DFT results

trigonal InGaAs2 [P3m1, trigonal], -1.5% (0001) biaxial strain by GGA-PBE => volume 26 Å³ per atom
PtIn2 [Fm-3m], -1% biaxial strain in the (001) plane by GGA-PBEsol => volume 21 Å³ per atom [experimental value: unstrained PtIn2 (Fm-3m): volume = 21.37 Å³/atom (diffraction)]
orthorhombic W3Cr2Si3 [Cmcm, orthorhombic] by GGA-PBE => volume 14 Å³ per atom
GaSe [I4/mcm] by GGA-PBEsol => volume 22 Å³ per atom [experimental value: GaSe (P63/mmc): volume = 24.24 Å³/atom (diffraction)]
trigonal TiSn2SiO8 [P3m1, trigonal], P = 2 GPa by GGA-PBEsol => volume 24 Å³ per atom
spinel cobalt orthotitanate [Fd-3m, cubic], P = 10 GPa by MACE-MPA-0 (machine-learned potential) => volume 10 Å³ per atom
cubic ThRu2 [Fd-3m, cubic], +1% (001) biaxial strain by GGA-PBEsol => volume 18 Å³ per atom [experimental value: unstrained ThRu2 (Fd-3m): volume = 18.67 Å³/atom (diffraction)]
monoclinic Ge3Bi2Se3Te3 [C2/m, monoclinic] by GGA-PBEsol => volume 27 Å³ per atom
trigonal Ga2SbAs [P3m1, trigonal], ordered P3m1 structure with 38% unlike-atom pairs by GGA-PBEsol => volume 26 Å³ per atom
rhombohedral TiZrO4 [R-3m, rhombohedral] by GGA-PBEsol => volume 10 Å³ per atom
TiTaVSi6 [P2], +3% uniaxial strain along [010] by r2SCAN meta-GGA => volume 14 Å³ per atom
R8 germanium by PET-OMat-S (machine-learned potential) => volume 22 Å³ per atom [experimental value: Ge (Fd-3m): volume = 22.64 Å³/atom (298 K, diffraction)]
monoclinic yttrium oxyorthogermanate (Y2GeO5) [C2/c, monoclinic], +2.4% (100) biaxial strain by GGA-PBEsol => volume 14 Å³ per atom [experimental value: unstrained Y2GeO5 (C2/c): volume = 14.09 Å³/atom (300 K, diffraction)]
tetragonal Zr2Nb3C2N3 [I4mm, tetragonal], +1.5% (100) biaxial strain by PET-MAD-S 1.6 (machine-learned potential) => volume 12 Å³ per atom
trigonal HfNb2CN2 [P3m1, trigonal], -1.5% (0001) biaxial strain by SevenNet-0 (machine-learned potential) => volume 11 Å³ per atom
cubic calcium magnesium oxide (CaMgO2) [Fd-3m, cubic] by SevenNet-0 (machine-learned potential) => volume 12 Å³ per atom
rhombohedral MgZn4S4Se [R3m, rhombohedral] by PBEsol+D3 => volume 20 Å³ per atom
beta-Ta [P42/mnm], -1% biaxial strain in the (001) plane by EAM (force field) => volume 18 Å³ per atom [experimental value: unstrained Ta (P-421m): volume = 18.44 Å³/atom (295 K, diffraction)]
wurtzite magnesium telluride, -3% (10-10) biaxial strain by GGA-PBE => volume 33 Å³ per atom [experimental value: unstrained MgTe (P63mc): volume = 33.00 Å³/atom (diffraction)]
B2 MgAu [Pm-3m], at 4 GPa by EAM (force field) => volume 18 Å³ per atom [experimental value: MgAu (Pm-3m) at ambient pressure: volume = 17.48 Å³/atom (diffraction)]
rhombohedral NbSiC2 [R3m, rhombohedral] by MACE-MPA-0 (machine-learned potential) => volume 13 Å³ per atom
CdS [P63/mmc], +2% uniaxial strain along [11-20] by MACE-MPA-0+D3(BJ) (machine-learned potential) => volume 20 Å³ per atom [experimental value: unstrained CdS (F-43m): volume = 24.81 Å³/atom (diffraction)]
tetragonal ReMoO6 [P4mm, tetragonal] by GGA-PBEsol => volume 14 Å³ per atom
NiVBiO6 [Cc] by GGA-PBEsol => volume 14 Å³ per atom
Mg4HfSiO8 [C2/m], at 12 GPa by r2SCAN meta-GGA => volume 10 Å³ per atom
trigonal CdZn2Te3 [P3m1, trigonal], under uniaxial strain of +2% in the [1-100] direction by GGA-PBE => volume 32 Å³ per atom
hexagonal AgSn2 [P6/mmm, hexagonal] by GGA-PBE => volume 25 Å³ per atom
monoclinic CdHgZn3Te5 [Cc, monoclinic] by PET-OMAD-S (machine-learned potential) => volume 30 Å³ per atom
monoclinic Cu3Ga2AlO6 [C2/m, monoclinic] by SevenNet-0 (machine-learned potential) => volume 11 Å³ per atom
cubic barium stannate [Pm-3m, cubic] by MS2 => volume 14 Å³ per atom [experimental value: volume = 13.87 Å³/atom (diffraction)]
LaIn3 [Pm-3m] by GGA-PBEsol => volume 26 Å³ per atom
Ni4SiGe3 [Pm], -2.25% biaxial strain in the (010) plane by SevenNet-l3i5 (machine-learned potential) => volume 13 Å³ per atom